Simulation summary

HSE06 hybrid DFT predicts that rock-salt ScN (Fm-3m) has a calculated smallest direct band-gap energy E_g,dir of 2.00 eV. In experiments on it, the smallest direct gap is 2.1 eV (rock-salt).
r2SCAN+rVV10 predicts that dicesium trisulfide (Cs2S3) (Cmc21, no. 36) has a density of 3.60 g/cc, an E_hull (compound itself excluded from the hull) of -38 meV/atom and a cohesive energy of 3.18 eV/atom. Experimentally, Cs2S3 (Cmc21) has a density of 3.47 g/cm³.
r2SCAN meta-GGA predicts that Ca2 Pr1 Rh1 (Cmcm, no. 63) has an ω_p,mid/ω_p,max (principal values) of 0.98, a solar absorptance α_s (flat surface) of 43 %, a visible light transmittance of a film 10 nm thick of 31 %, a Q_LSP (−ε′/ε″) at 633 nm of 0.11, a reflectance at 633 nm of 55 % and a difference in reflectivity between polarization directions at a wavelength of 633 nm of 7 points.
r2SCAN+rVV10 predicts that a (001) slab of Ga4 Se7 Sr1 (Pc, no. 7) (remark: may be polar) has a surface energy of 0.5 J/m2.
r2SCAN+rVV10 gives beta-silver metavanadate (Cm, no. 8) a volume per atom of 12 A^3/atom. When AgVO3 (C2/c) is measured, the volume is 14.08 Å³/atom (diffraction).
a device simulation on DFT inputs gives Ba2 O3 Pb1 (P21/c, no. 14) (wavelength: 355, thickness: 2000, diameter: 50, bias: 3, gap: HSE06, bands: semilocal, electron mobility: 6, hole mobility: 1) (remark: with an input set by hand) an electron mobility in the photodiode of 6.0 cm² V⁻¹ s⁻¹ and a μ_h (photodiode) of 1.0 cm² V⁻¹ s⁻¹.
anisotropic Eliashberg theory in r2SCAN predicts that C1 Mo1 Nb1 (Fdd2, no. 43) has a superconducting transition temperature from anisotropic Eliashberg theory in r2SCAN, including any correction for spin-orbit coupling of 1.4 K.
HSE06+D3 gives bismuth disulfide (BiS2) (C2/m, no. 12) (temperature: 300) a c-axis lattice thermal conductivity at 300 K from the Boltzmann transport equation with HSE06 of 1.31 W/m-K.
HSE06 hybrid DFT gives Hf1 In2 S3 (P21/m, no. 11) a calculated E_g of 0.2 eV.
r2SCAN meta-GGA predicts that schafarzikite-type CoSb2O4 has a volume per atom of 15 A^3/atom.
DD-RSH-CAM with spin-orbit coupling gives Al2 Ge1 N4 Zn1 (Pmn21, no. 31) a calculated DD-RSH-CAM minimum direct gap minus fundamental gap of 0.00 eV.
Boltzmann equation in the hybrid HSE06 gives potassium thioantimonite (K3SbS3) (P213, no. 198) a mean relative phonon linewidth at 300 K (BTE, HSE06) of 10.23 %.